Calculated properties

| crystal | space group | case | experiment | theory | remark | result |
|---|---|---|---|---|---|---|
| wurtzite gallium mononitride | - | - | band gap 3.4 eV (wurtzite, at Γ) | GW (G0W0 from PBE) | - | theoretical band gap 3.13 eV |
| NiPtPd$_2$Si$_4$ | P-1 | (2,2) superlattice | - | DFT-PBEsol | - | volume per atom 14.1 Å^3/atom |
| alpha-iron(II) sulphate | Cmcm | - | density 3.65 g/cm³ (α, CrVO4 type, powder, X-ray density) | DFT-PBE | - | D$_{calc}$ 3.470 g/cc; average nearest-neighbor distance 1.582 Å; length of lattice vector a 5.309 Å; cell length b 8.127 Å; lattice constant c 6.740 Å; avg. distance from Fe to its 6 NNs 2.165 Å |
| CuCo$_2$Ge$_2$ | Pmma | - | - | DFT-PBE | - | formation energy per atom -0.17 eV/atom |
| In$_2$AlBN$_4$ | P3m1 | (1,1) superlattice | - | DFT-PBE | - | D$_{calc}$ 5.563 g/cc; average nearest-neighbor distance 1.841 Å; length of lattice vector a 3.228 Å; lattice constant c 10.70 Å; avg. distance from Al to its 4 NNs 1.936 Å; avg. distance from B to its 4 NNs 1.820 Å |
| FeCoPdNi | R3m | - | - | DFT-PBE | - | D$_{calc}$ 9.324 g/cc; average nearest-neighbor distance 2.520 Å; length of lattice vector a 2.619 Å; lattice constant c 25.18 Å; avg. distance from Pd to its 12 NNs 2.647 Å |
| Ta2SnSiC4 | P3m1 | 2 + 2 superlattice | - | DFT-PBEsol | - | average DOS within approximately ±0.4 eV of the Fermi level 0.324 states/eV per atom |
| TiTaN2 | P-6m2 | - | - | DFT-PBEsol | - | average DOS within approximately ±0.4 eV of the Fermi level 0.427 states/eV per atom |
| ZnCdO2 | P4/mmm | - | - | DFT-PBEsol | - | volume per atom 11.6 Å^3/atom |
| KTlOSe | Pmm2 | - | - | PBE+D3 | - | volume per atom 28.0 Å^3/atom |
| YInAlN$_3$ | P3m1 | - | - | SevenNet-0 (machine-learned potential) | - | bulk modulus B 181 GPa |
| GaAlAsP | Pc | 2 + 2 superlattice | - | GLLB-SC | - | direction-averaged hole mass m$_h$ (harmonic mean) 0.301 mₑ |
| Al3Ga3P2As2Sb2 | Pm | 1 + 1 superlattice | - | HSE06@PBE | - | theoretical band gap 1.30 eV |
| Mg$_2$ZnCdTe$_4$ | P-4m2 | (1,1) superlattice | - | PET-MAD-S 1.6+D3(BJ) (machine-learned potential) | - | C$_{44}$ 20.56 GPa; Poisson's ratio (Voigt–Reuss–Hill average) 0.332; longitudinal acoustic velocity (polycrystalline average) 3.565 km s⁻¹; v$_t$ (polycrystal) 1.788 km s⁻¹; Θ$_D$ (elastic) 188.0 K |
| InS | - | sheet | - | DFT-r2SCAN | - | theoretical lowest direct band-gap energy E$_{dir}$ 2.446 eV |
| PtNiGe$_2$ | Pmn2$_1$ | - | - | DFT (LDA) | - | average DOS within approximately ±0.4 eV of the Fermi level 0.314 states/eV per atom |
| CoPd$_2$Ni$_2$ | R3m | - | - | PET-OMat-S (machine-learned potential) | - | G$_{VRH}$ 76.21 GPa; Young's modulus (Voigt–Reuss–Hill average) 200.5 GPa; C$_{11}$ 301.7 GPa; C$_{12}$ 132.3 GPa; C$_{13}$ 108.9 GPa; C$_{33}$ 325.5 GPa |
| CsRbSe | P4/mmm | (4,4) superlattice | - | PET-OMat-S (machine-learned potential) | - | formation energy per atom -1.07 eV/atom |
| chalcopyrite ZnGeP2 | I-42d | - | band gap 2.05 eV (experimental pseudodirect gap quoted from Landolt-Börnstein) | DFT (LDA) | - | theoretical band gap 1.10 eV |
| HfZrCo$_4$ | F-43m | (1,1) superlattice | - | DFT (LDA) | - | formation energy per atom -0.41 eV/atom |
| Cu4O2SeS | P2 | 1 + 1 superlattice | - | MS2 | - | theoretical band gap 0.00 eV |
| Co2NiPtGe2Si2 | Pmm2 | 1 + 1 superlattice | - | PET-OMat-S (machine-learned potential) | doubtful | C$_{44}$ 87.78 GPa; Poisson's ratio (Voigt–Reuss–Hill average) 0.349 |
| Sn$_2$Pb$_2$Se$_2$TeS | P4/mmm | (1,1) superlattice | - | DFT-PBE | - | volume per atom 29.5 Å^3/atom |
| BiSbSeTe$_2$ | - | free-standing 2D crystal | - | PBEsol+D3 | doubtful: it includes the strain energy of another functional's geometry | formation energy per atom -0.13 eV/atom |
| MgCdZn$_2$O$_4$ | Pm | (1,1) superlattice | - | DFT-PBEsol | - | avg. distance from Cd to its 4 NNs 2.173 Å; avg. distance from Mg to its 4 NNs 2.000 Å |
| ScGaInN$_3$ | Pm | (1,1) superlattice | - | DFT-PBE | doubtful | direction-averaged hole mass m$_h$ (harmonic mean) 0.743 mₑ |
| MoSTe | - | sheet, two layers, parallel, S over Mo | - | PBE+D3(BJ) | doubtful | ionization potential 3.37 eV |
| Cu$_2$NiSn | Cmcm | - | - | DFT-PBEsol | - | average DOS within approximately ±0.4 eV of the Fermi level 0.457 states/eV per atom |
| Mg$_3$Sb$_2$P$_4$ | P-43m | - | - | DFT-PBEsol | - | formation energy per atom -0.08 eV/atom |
| InGaAlAs$_3$ | Pc | (2,2) superlattice | - | DFT-PBEsol | - | volume per atom 24.6 Å^3/atom |
| GeSSe | - | sheet | - | PBE+D3(BJ) | - | length of lattice vector a 3.507 Å; average nearest-neighbor distance 2.479 Å; geometric thickness (center to center of the outermost atoms) 2.909 Å |
| GaAlSbAs | Cm | (2,2) superlattice | - | PET-MAD-S 1.6 (machine-learned potential) | - | bulk modulus B 58 GPa |